Simulation summary

1. trigonal magnesium niobium oxide (Mg₃Nb₆O₁₁) (P-3m1), Cr_{Mg} (6-fold site), 1/6 substitution: r2SCAN+rVV10 (remark: doubtful: the moment doesn't fit the electron count, so bands are partly filled on this k-mesh) computed widest band gap in the vicinity of the Fermi level 0.214 eV, computed electronic gap between occupied and empty levels 0.000 eV
2. Sc6GaN7 (C2/m), C substituting for N (site 4 of 4), 1 in 21: r2SCAN meta-GGA computed widest band gap in the vicinity of the Fermi level 0.426 eV, computed electronic gap between occupied and empty levels 0.000 eV
3. stannite Cu₂ZnGeS₄, Cd_{Zn}, 1/5 substitution: DFT (PBEsol) computed widest band gap in the vicinity of the Fermi level 0.400 eV, computed electronic gap between occupied and empty levels 0.400 eV [measured: undoped Cu2ZnGeS4 (stannite, I-42m): band gap 2.25 eV (300 K, direct)]
4. CsYbCl3 (R-3m), Ba substituting for Cs, 1 in 7: HSE06 hybrid DFT computed widest band gap in the vicinity of the Fermi level 2.707 eV, computed electronic gap between occupied and empty levels 0.000 eV
5. K2ZrF6 (C2/c): revM06 computed widest band gap in the vicinity of the Fermi level 10.43 eV, computed electronic gap between occupied and empty levels 10.43 eV
6. trigonal In₂Ga₂SSe₃ (P3m1), Cl_{Se} (site 4 of 6), 4.17% Cl doping: r2SCAN+D3(BJ) computed widest band gap in the vicinity of the Fermi level 0.615 eV, computed electronic gap between occupied and empty levels 0.000 eV
7. pyrite-type CdO₂, N_{O}, 1/16 substitution: GAM computed widest band gap in the vicinity of the Fermi level 0.517 eV, computed electronic gap between occupied and empty levels 0.000 eV
8. chalcostibite CuSbS2 (Pnma): HISS computed widest band gap in the vicinity of the Fermi level 1.919 eV, computed electronic gap between occupied and empty levels 1.919 eV [measured: optical gap 1.4 eV (taken as an indirect edge, at an unstated temperature, by diffuse reflectance, on a powder)]
9. monoclinic indium gallium aluminum nitride (In₂GaAl₃N₆) (Pm): optB88-vdW computed widest band gap in the vicinity of the Fermi level 1.562 eV, computed electronic gap between occupied and empty levels 1.562 eV
10. double perovskite MgLa₂HfO₆, N_{O} (site 3 of 3), 8.33% N doping: r2SCAN meta-GGA computed widest band gap in the vicinity of the Fermi level 2.906 eV, computed electronic gap between occupied and empty levels 1.061 eV
11. hexagonal diamond Si (P6₃/mmc), Pt_{Si}, 1/48 substitution: HSEsol (remark: doubtful: the step to a band edge, which was taken from another method's bands, may not hold here) computed widest band gap in the vicinity of the Fermi level 0.602 eV, computed electronic gap between occupied and empty levels 0.602 eV [measured: undoped Si (4-layer polytype, P63/mmc): band gap 1.2 eV (optical transmission)]
12. rhombohedral lanthanum yttrium oxide (La₃YO₆) (R-3), Zr_{La}, 1/12 substitution: HISS computed widest band gap in the vicinity of the Fermi level 4.510 eV, computed electronic gap between occupied and empty levels 1.249 eV, total spin moment per cell 1 Bohr magnetons, largest local magnetic moment (spin contribution) 0.049 Bohr magnetons
13. TiBrI2 (Amm2): HSE06+D3(BJ) computed widest band gap in the vicinity of the Fermi level 1.547 eV, computed electronic gap between occupied and empty levels 1.547 eV
14. Cs2SeS2 (Cmc21), Cl substituting for S, 1 in 12: PBE0 computed widest band gap in the vicinity of the Fermi level 1.873 eV, computed electronic gap between occupied and empty levels 1.873 eV, total spin moment per cell 1 Bohr magnetons, largest local magnetic moment (spin contribution) 0.285 Bohr magnetons
15. MgAl₂O₄ spinel, Ge_{Al}, 1/16 substitution: DSH computed widest band gap in the vicinity of the Fermi level 4.771 eV, computed electronic gap between occupied and empty levels 2.817 eV, total spin moment per cell 1 Bohr magnetons, largest local magnetic moment (spin contribution) 0.302 Bohr magnetons
16. tetragonal indium gallium aluminum phosphide (InGaAl₂P₄) (P-4m2), V_{In}⁰, 32 atoms per supercell: HISS (remark: doubtful: the moment doesn't fit the electron count, so bands are partly filled on this k-mesh) computed widest band gap in the vicinity of the Fermi level 0.455 eV, computed electronic gap between occupied and empty levels 0.000 eV, total spin moment per cell 2 Bohr magnetons, largest local magnetic moment (spin contribution) 0.454 Bohr magnetons
17. AgBC4N4 (P-43m), Sb substituting for B, 1 in 4: r2SCAN meta-GGA computed widest band gap in the vicinity of the Fermi level 3.312 eV, computed electronic gap between occupied and empty levels 3.312 eV
18. monoclinic In₄Al₄P₅Sb₃ (Pm), V_{Al}⁰ (site 1 of 4), 64 atoms per supercell: HSE06 hybrid DFT computed widest band gap in the vicinity of the Fermi level 0.720 eV, computed electronic gap between occupied and empty levels 0.000 eV
19. hexagonal lanthanum yttrium oxide (LaYO₃) (P-6m2): RS-DDH computed widest band gap in the vicinity of the Fermi level 4.254 eV, computed electronic gap between occupied and empty levels 4.254 eV
20. monoclinic Ga₃Al₃P₄As₂ (Pm), Alᵢ⁰, 24 atoms per supercell: HSE06 hybrid DFT computed widest band gap in the vicinity of the Fermi level 0.866 eV, computed electronic gap between occupied and empty levels 0.000 eV
21. hexagonal tungsten molybdenum selenide (W₃MoSe₈) (P-6m2), S_{Se} (site 4 of 4), 1/24 substitution: r2SCANh computed widest band gap in the vicinity of the Fermi level 1.535 eV, computed electronic gap between occupied and empty levels 1.535 eV
22. ferroelectric LiTaO₃, Al_{Li}, 1/8 substitution: r2SCAN meta-GGA (remark: doubtful: the moment doesn't fit the electron count, so bands are partly filled on this k-mesh) computed widest band gap in the vicinity of the Fermi level 4.106 eV, computed electronic gap between occupied and empty levels 0.000 eV [measured: undoped LiTaO3 (R3c): band gap 4.8 eV (powder, UV-vis diffuse reflectance)]
23. orthorhombic Hf₃N₂O₃ (Cmc2₁): HSE06 hybrid DFT computed widest band gap in the vicinity of the Fermi level 4.593 eV, computed electronic gap between occupied and empty levels 4.593 eV
24. scheelite-type BaMoO₄ (I4₁/a): evGW@r2SCAN computed widest band gap in the vicinity of the Fermi level 7.163 eV, computed electronic gap between occupied and empty levels 7.163 eV [measured: optical gap 4.5 eV (scheelite, powder, ball-milled 5 h at 500 rpm, crystallite size 24 nm, UV-Vis absorption)]